Simulation summary

With SevenNet-l3i5 (machine-learned potential), we obtain for ZnAlNO in Pca21 a mean atomic volume of 11.4 Å^3/atom.
Calculations on CaSr3Zn2 in P4mm (on the lattice of BaSr3Zn2) with r2SCAN yield a ρλ product along [001] of 23.08 10⁻¹⁶ Ω m².
Calculations on MgCd3TeS2Se in Pm with r2SCAN yield a total (electronic + ionic) dielectric constant of 9.0.
Calculations on K2Na2MgZn3P4 in Fmm2 (+1% uniaxial strain along [100]) with r2SCAN (remark: without LO-TO splitting) yield a highest Γ-point phonon frequency of 341 cm^-1.
With PBEsol, we obtain for Pd2CuSn in I4/mmm (-1.5% biaxial strain in the (010) plane) an electronic density of states near the Fermi level (within about 0.2 eV) of 0.399 states/eV per atom, a mean magnitude of the group velocity on the Fermi surface of 7.552 10⁵ m/s, a strain energy Es of 3.641 meV atom⁻¹ and a ⟨σ∥⟩ (tension positive) of -2.249 GPa.
Calculations on ZnCdHg2Te4 in P-42m with vdW-DF3-opt2 (remark: without LO-TO splitting) yield a highest Γ-point phonon frequency of 164 cm^-1.
With PBEsol, we obtain for HfIn2Sn in I-4m2 a C13 of 56.68 GPa, a C33 of 141.0 GPa, a C44 of 30.38 GPa, a Poisson's ratio νH in the Hill approximation of 0.321, a polycrystalline longitudinal sound velocity of 3.623 km s⁻¹ and a transverse wave speed cT in a polycrystalline solid of 1.862 km s⁻¹.
Calculations on NbMoCo2 in Cmmm with PBEsol yield a Poisson's ratio νH in the Hill approximation of 0.353, a polycrystalline longitudinal sound velocity of 6.081 km s⁻¹, a transverse wave speed cT in a polycrystalline solid of 2.902 km s⁻¹ and a θD^el of 413.2 K.
Calculations on TiV2SiC4 in P3m1 with r2SCAN yield a lowest optical phonon frequency at Γ (imaginary shown as negative) of 89.28 cm^-1.
With DD-RSH-CAM, we obtain for chalcopyrite magnesium silicon arsenide ([001]–[100] shear strain: +5.4%) a computed Eg^dir of 1.712 eV. In experiments on unstrained MgSiAs2 (I-42d), the optical gap is 1.83 eV (at an unstated temperature).
Calculations on Pt2PdAl in P4/mbm with r2SCAN+SOC yield an enthalpy of formation of -0.67 eV atom⁻¹.
Calculations on NbIr3Si4 in R3 with PBEsol yield a C33 of 245.3 GPa, a C44 of 59.78 GPa, a Poisson's ratio νH in the Hill approximation of 0.322, a polycrystalline longitudinal sound velocity of 4.315 km s⁻¹, a transverse wave speed cT in a polycrystalline solid of 2.212 km s⁻¹ and a θD^el of 305.9 K.
Calculations on double perovskite Ba2ScSbO6 with HSE06+BSE yield a refractive index at 589 nm including excitonic effects of 2.143.
With HSE06, we obtain for V2CSn MAX phase in P63/mmc a mean atomic volume of 13.3 Å^3/atom.
Calculations on Mg4HgSSe4 in R3m with PBEsol yield an electron effective mass of 0.12 mₑ.
Calculations on HgPb2I4 in C2/m with rev-vdW-DF2 (remark: without LO-TO splitting) yield a highest Γ-point phonon frequency of 113 cm^-1.